First-principles data

Crystal	Space group	System	Method	Remark	Result	lab value
α-trizinc diphosphide	-	(100) biaxial strain, ε = +1%	PET-OMAD-S+D3(BJ) (machine-learned potential)	-	volume 17.5 Å³ per atom	unstrained Zn3P2 (P42/nmc): volume = 18.59 Å³/atom (diffraction)
MoNbSi2	R-3m	-	PBEsol	-	volume 15.9 Å³ per atom	-
As1 Cd2 P1 Sr1	P4mm, No. 99	-	PET-OMAD-S (machine-learned potential)	-	volume 27.1 Å³ per atom	-
CuBiF4 (copper bismuth fluoride)	R-3m, No. 166	-	r2SCAN	-	lattice constant a 4.052 Å; lattice constant c 17.78 Å; density 6.868 g/cm³; mean distance to the nearest neighbour 2.295 Å; shortest distance from Cu to its first shell of neighbours 2.353 Å; longest distance from Cu to its first shell of neighbours 2.450 Å	-
AuSn8Sb (gold tin antimonide)	C222, No. 21	-	SevenNet-l3i5 (machine-learned potential)	-	volume 28.2 Å³ per atom	-
Hg1 Se1 Te2 Zn2	I-4m2, No. 119	-	PBEsol	-	shear modulus (Hill average) 20.60 GPa; Young's modulus (Hill average) 54.49 GPa; elastic constant C11 83.95 GPa; elastic constant C12 27.22 GPa; elastic constant C13 42.65 GPa	-
ZrMoCSi	R3m	-	PET-OMat-S (machine-learned potential)	-	bulk modulus 164 GPa	-
Sn3Pb6Si (tin lead silicide)	R3m, No. 160	-	rSCAN	-	computed band gap 0.00 eV	-
Li12CrMoN8	P-4m2	-	PET-OMat-S (machine-learned potential)	-	volume 9.6 Å³ per atom	-
Cs2CdSe2O6	R-3m	-0.75% biaxial strain in the (10-10) plane	LDA	-	mean electron mass 0.62 electron masses	-
Th3Si2 (thorium silicide)	P4/mbm, No. 127	(100) biaxial strain, ε = -2%	SevenNet-l3i5 (machine-learned potential)	-	lowest optical phonon at the zone centre (negative if imaginary) 55.72 cm⁻¹	-
Mg3CdZn2O6	Cm	-1% biaxial strain in the (001) plane	PBE	-	volume 12.9 Å³ per atom	-
Cd3ZnSe4 (cadmium zinc selenide)	P3m1, No. 156	[11-20] axis strained uniaxially by +3%	PW91	-	computed smallest direct gap 0.620 eV	-
GST225 (Ge2Sb2Te5)	Cm, No. 8	+3.6% biaxial (100) strain at constant perpendicular cell length	r2SCAN	-	mean distance to the nearest neighbour 2.797 Å; shortest distance from Te to its first shell of neighbours 2.682 Å; longest distance from Te to its first shell of neighbours 3.623 Å	-
Se1 Ta1 Te1	-	2D sheet, ΔL/L0 = +2.4% along the in-plane direction orthogonal to a shortest lattice vector, other dimensions clamped	r2SCAN	-	work function 5.21 eV	-
Ge1 Se8 Si1 Sn2	-	2D sheet	r²SCAN+rVV10	-	electron affinity 5.74 eV	-
LaZn3Si2 (lanthanum zinc silicide)	P6/mmm, No. 191	-	PBE	-	energy of formation -0.16 eV per atom	-
Ga2ScN3 (gallium scandium nitride)	P63mc, No. 186	-	PBE	-	static permittivity 12.3	-
trimanganese tellurate (Mn3TeO6)	R-3, No. 148	(11-20) biaxial strain, ε = -0.75%	PBEsol	not the ground state	largest spin moment on one atom 4.434 μB; energy relative to the unstrained cell 0.886 meV/atom; mean in-plane stress, positive in tension -1.368 GPa	-
As1 Ga2 Sb1	R3m, No. 160	-	PBE	doubtful	density of states within about 0.2 eV of the Fermi level 0.025 states/eV per atom	-
zinc-blende SiGe	F-43m	-	r2SCAN	-	bulk modulus 85 GPa	-
Ba2 Cr1 O6 Te1	R-3m, No. 166	-	r2SCAN	-	largest spin moment on one atom 2.870 μB	-
LaTi2Ga2Sb (lanthanum titanium gallium antimonide)	P4mm, No. 99	at 2 GPa	SCAN	-	computed band gap 0.00 eV	-
wurtzite magnesium monosulfide	P63mc, No. 186	(0001) biaxial strain, ε = -1.6%	PBEsol	-	energy relative to the unstrained cell 3.223 meV/atom; mean in-plane stress, positive in tension -1.452 GPa	-